HSE06 hybrid DFT predicts that tetragonal tantalum niobium oxide (TaNb<sub>2</sub>O<sub>6</sub>) (No. 136) has a net spin moment of 0.11 μB per atom.
r2SCAN meta-GGA gives T2-V<sub>5</sub>SiB<sub>2</sub> an intermediate-to-maximum principal plasma frequency ratio of 0.90, a total solar absorptance of a smooth, flat surface of 44 %, a visible light transmittance of a film 10 nm thick of 22 %, a plasmonic figure of merit −ε′/ε″ at 350 nm of 0.00, a power reflection coefficient at 350 nm of 49 % and an absolute reflectance anisotropy between polarizations at 350 nm of 3 points.
HSE06 hybrid DFT gives monoclinic Cs<sub>2</sub>SiSe<sub>3</sub> (No. 12) a calculated minimum direct band gap of 3.26 eV.
r²SCAN+rVV10 predicts that a (11-26) slab of rhombohedral barium copper arsenide (BaCu<sub>4</sub>As<sub>2</sub>) (No. 166) has a specific surface energy of 0.96 J/m².
r2SCAN meta-GGA gives a (110) slab of orthorhombic lithium aluminum titanium oxide (LiAlTiO<sub>4</sub>) (No. 74) (remark: may be polar) a specific surface energy of 1.34 J/m².
r2SCAN meta-GGA gives cubic scandium hafnium nitride (ScHf<sub>6</sub>N<sub>8</sub>) (No. 225) a density of 11.30 g/cm3, an energy above the lowest-energy combination of other phases of 28 meV/atom, an atomisation energy per atom of 7.29 eV per atom and a DOS(E<sub>F</sub>) of 0.12 per eV per atom.
r²SCAN+rVV10, from the Fermi surface gives hexagonal Pd<sub>2</sub>AsSe (No. 187) a direction-averaged plasma frequency of 5.55 eV.
r²SCAN+rVV10 gives orthorhombic LaSbS<sub>3</sub> (No. 62) a calculated VBM–CBM gap of 1.36 eV.
r2SCAN meta-GGA predicts that rhombohedral Na-Au-Al compound Na<sub>4</sub>Au<sub>3</sub>Al (No. 160) has a formation energy per atom of -0.24 eV per atom.
HSE06 hybrid DFT gives orthorhombic PbBrCl (No. 62) a calculated VBM–CBM gap of 4.34 eV.
Experiment gives KAg2AsO4 (I-42m) a volume of 15.42 Å³/atom (293 K, diffraction). r²SCAN+rVV10 predicts that KAg2AsO4 (I-42m) has a V/N of 15.0 Å³/atom.
r2SCAN meta-GGA gives pyrite-type MgTe2 (Pa-3) a density of 5.22 g/cm3, an energy above the lowest-energy combination of other phases of -6 meV/atom and an atomisation energy per atom of 2.80 eV per atom.
Boltzmann equation in r²SCAN, with S's mass set to 33 predicts that tetragonal copper beryllium gallium sulfide (CuBe<sub>2</sub>GaS<sub>4</sub>) (No. 121) (temperature: 300, mass of: S, mass: 33.0) has an off-diagonal share of the phonon thermal conductivity at 300 K from r2SCAN Boltzmann transport with one atomic species assigned a different mass of 0.73 %, a r2SCAN BTE 4ph share of heat-carrying phonon scattering at T = 300 K with mass substitution on one element of 10.1 %, a Λ<sub>50</sub> at 300 K (phonon BTE, r2SCAN, mass of one element changed) of 180.5 nm, a r2SCAN phonon thermal conductivity in the a direction at 300 K from Boltzmann transport theory with one element's mass artificially altered of 21.35 W/mK, a b-axis lattice thermal conductivity at 300 K (BTE, r2SCAN) with the atomic mass of one element changed of 21.35 W/mK and a lattice thermal conductivity along the c axis at 300 K (BTE, r2SCAN, one element's mass modified) of 17.79 W/mK.
r2SCAN meta-GGA gives hexagonal CaRh<sub>6</sub>Si<sub>3</sub>As (No. 187) a density of 8.39 g/cm3, an energy above the lowest-energy combination of other phases of 56 meV/atom, an atomisation energy per atom of 5.54 eV per atom and a DOS(E<sub>F</sub>) of 0.33 per eV per atom.
HSE06 hybrid DFT gives tetragonal lithium calcium copper nitride (LiCa<sub>2</sub>CuN<sub>2</sub>) (No. 136) a calculated minimum direct band gap of 2.12 eV.
r2SCAN meta-GGA predicts that La2Si2O7 (C2/m) has a formation energy per atom of -3.43 eV per atom.
r2SCAN meta-GGA gives tetragonal zinc tin selenide (Zn<sub>2</sub>SnSe<sub>4</sub>) (No. 121) an elastic shear modulus of 22 GPa and a Young's modulus of 55 GPa.
a photodiode's simulation (drift-diffusion, with HSE06's gap and AMSET on r²SCAN's bands) predicts that tetragonal potassium silver oxide (KAgO) (No. 139) has a photodetector bandwidth of 0.74 GHz, an efficiency-bandwidth product of 0.74 GHz, a saturation photocurrent density of 38.1 A/cm² and a QE at 355 nm of 99 %.
HSE06 hybrid DFT predicts that B (Pnnm) has a net spin moment of 0.00 μB per atom.
r2SCAN meta-GGA predicts that Cd3Se2S (Cmc21) has a V/N of 27.6 Å³/atom.
r²SCAN+rVV10 gives an orthorhombic Ca-Cu-Al compound CaCuAl<sub>4</sub>(110) slab (No. 63) a specific surface energy of 1.31 J/m².
r2SCAN meta-GGA gives a tetragonal Ga<sub>4</sub>SnSb<sub>2</sub>Se(102) slab (No. 121) a specific surface energy of 0.55 J/m².
perturbation theory (r²SCAN) predicts that tetragonal copper beryllium gallium telluride (CuBe<sub>2</sub>GaTe<sub>4</sub>) (No. 82) (temperature: 600, bands: hse06, carriers: holes, doping: 19) has an AMSET input high-frequency relative permittivity of 8.6.
r2SCAN meta-GGA gives an orthorhombic Ni<sub>3</sub>O(OH)<sub>4</sub>(001) slab (No. 62) a specific surface energy of 0.37 J/m².